DFT results

Q: What does rigid-ion Morse (force field) give for NiO [Fm-3m] (+1% biaxial strain in the (001) plane) (remark: not the ground state)?
A: The volume is 9.3 Å³/atom.
In the lab, unstrained NiO (Fm-3m) shows a volume of 9.08 Å³/atom (diffraction).

Q: What does PBE give for La2ScFeO6 [#123] (under an applied pressure of 3 GPa)?
A: The volume is 12.3 Å³/atom.

Q: What does MACE-MPA-0 (machine-learned potential) give for MgNd2Cu2 [#127] (-0.8% (001) biaxial strain)?
A: The volume is 23.3 Å³/atom.
Experiment gives unstrained MgNd2Cu2 (P4/mbm) a volume of 23.26 Å³/atom (diffraction).

Task: estimate the LDA result for Au3Ag3Sn2 [#38].
Answer: volume 17.8 Å³/atom

Q: What does PBE+D3(BJ) give for SbSBr [Pnma] (-1% biaxial strain in the (010) plane)?
A: The volume is 25.7 Å³/atom.
As measured, unstrained SbSBr (Pnma) has a volume of 26.01 Å³/atom (diffraction).

Q: What does PET-OMat-S (machine-learned potential) give for MoO2Se [#123] (under an applied pressure of 10 GPa)?
A: The volume is 17.0 Å³/atom.

Task: estimate the GFN1-xTB (tight binding) result for InGaAlP3 [Imm2] (+1% biaxial strain in the (001) plane).
Answer: volume 23.3 Å³/atom

Q: What does SevenNet-l3i5 (machine-learned potential) give for BaAg2ZrTe4 [#35] (+2% [100] uniaxial strain)?
A: The volume is 36.0 Å³/atom.